compound; space group; system; functional; remark; result; experiment
trigonal AlBN2; P3m1; (11-20) face, film thickness 5.7 Å; PBE; -; E_vac − E_CBM 2.76 eV; -
cubic ScNi2; Fd-3m; Ta on the Sc site, 1/8 substitution; optB88-vdW; -; DOS within ~0.4 eV of EF 0.858 states/eV per atom; -
HfSn3Se8; P2/m; sheet, 2 layers; PBE; -; ionization energy 5.66 eV; -
1T-NbS2; -; neutral S-site vacancy, 27-atom simulation cell, +1% equibiaxial strain parallel to (0001); GFN1-xTB (tight binding); doubtful: it relaxed to a cell whose proportions differ from the given one's by over 8%; DOS within ~0.4 eV of EF 0.930 states/eV per atom; -
rock-salt MgSe; Fm-3m; -; rev-vdW-DF2; -; atomic volume 21.3 Å³/atom; -
TaNb; Pm-3m; (110) surface, 9.3 Å film; WC; doubtful: it includes the strain energy of another functional's geometry; surface energy γ 2.40 J m⁻²; -
trigonal WMoAl10; P312; neutral Al-site vacancy (site 2 of 5), calculated in a cell of 36 atoms; PBE; -; "average outward displacement of the defect's nearest neighbors -0.036 angstrom; maximum host-atom displacement 0.131 angstrom"; -
trigonal MgZn3S4; P3m1; neutral S-site vacancy (site 1 of 4), calculated in a cell of 32 atoms; HSE06@PBE; -; "calculated largest gap near EF 2.381 eV; calculated E_gap (HOMO-LUMO) 2.381 eV"; Zn0.75Mg0.25S (alloy, P63mc): band gap 3.95 eV (film, 300 K, optical transmission)
MgCd3; -; (111)-cut slab, ~10 Å thick, outermost Cd replaced by In; PBEsol; doubtful; DOS within ~0.2 eV of EF 0.358 states/eV per atom; -
NiCuAl; P3m1; -; WC; -; DOS within ~0.4 eV of EF 0.600 states/eV per atom; -
rhombohedral RuCuAl4; R-3m; Pb on the Al site (next to 1 Cu and 3 Ru), 1/16 substitution; PBEsol; doubtful: the average over energy may be far from the value at the Fermi level itself, and can even change the other way; DOS within ~0.4 eV of EF 0.381 states/eV per atom; -
AgCd; -; (11-20)-cut slab, ≈8-Å-thick layer; revPBE; doubtful; DOS within ~0.2 eV of EF 0.457 states/eV per atom; -
orthorhombic GeSi3O8; Cmmm; neutral O-site vacancy (site 3 of 3), calculated in a cell of 24 atoms; PBE; -; "average outward displacement of the defect's nearest neighbors -0.172 angstrom; maximum host-atom displacement 0.691 angstrom"; -
rhombohedral Ga2SeS; R3m; isolated sheet, 3 layers thick; PBEsol+D3(BJ); doubtful; ionization energy 5.17 eV; -
monoclinic Cd2Zn4S3TeSe2; Cm; -; r2SCAN; -; average electron effective mass 0.14 m₀; -
ZrTi2SnS8; P2; sheet, 1 layer; rev-vdW-DF2; doubtful: the cell's symmetry or starting geometry may have kept it from a lower structure; ionization energy 6.40 eV; -
trigonal Ga6N5P; P3m1; Ge on the N site (site 2 of 5), 1/15 substitution; vdW-DF-C09; -; DOS within ~0.4 eV of EF 0.095 states/eV per atom; -
Sn3CGe2; P3m1; (11-20) surface, 6.1 Å film; LDA; doubtful: it includes the strain energy of another functional's geometry; surface energy γ 0.57 J m⁻²; -
Cu3Au-type TiZn3; -; -; PBEsol; -; a 3.856 angstrom; a = 3.94 Å (L1_2)
rhombohedral GeSi3; R3m; -; PBEsol; -; "a 3.888 angstrom; lattice parameter c 19.03 angstrom"; -
orthorhombic Si3Ge2C3; Cmm2; -; PBE; -; atomic volume 13.6 Å³/atom; -
thortveitite (Sc2Si2O7); -; Sn on the Sc site, 1/10 substitution; PBE; -; "net spin magnetisation per cell 1 μB; largest single-site spin moment (m_max) 0.174 μB"; -
trigonal K2Pb2PSb; P3m1; (11-20) face, film thickness 8.9 Å; PBE; -; calculated electronic band gap 0.40 eV; -
RuIrO4; P-421m; Al substituting for Ru, 1 in 4; r2SCAN; -; "a 4.481 angstrom; lattice parameter c 6.219 angstrom; mean dopant–neighbour distance over the 6 closest atoms 1.911 angstrom; per-atom volume change ΔV/V0 -1.730 %"; -